First-principles data

| compound | space group | experimental value | functional | average volume per atom [A^3/atom] |
|---|---|---|---|---|
| Tc2CrC2 | P63/mmc, #194 | - | DFT-r2SCAN | 10.1 |
| TiZr3SbTe3 | P-6m2, #187 | - | DFT-r2SCAN | 23.8 |
| ScC | Immm, #71 | - | DFT-PBEsol | 12.5 |
| TiGe7O16 | Cmmm, #65 | - | DFT-HSE06 | 9.4 |
| Ge3Te2Cl6 | P-1, #2 | - | r2SCAN+rVV10 | 31.6 |
| IrRhSe3 | Pca21, #29 | - | r2SCAN+rVV10 | 18.2 |
| SnIn2ZnN4 | Cmc21, #36 | - | DFT-r2SCAN | 14.5 |
| pucherite (VBiO4) | - | volume 13.46 Å³/atom (diffraction) | r2SCAN+U | 13.3 |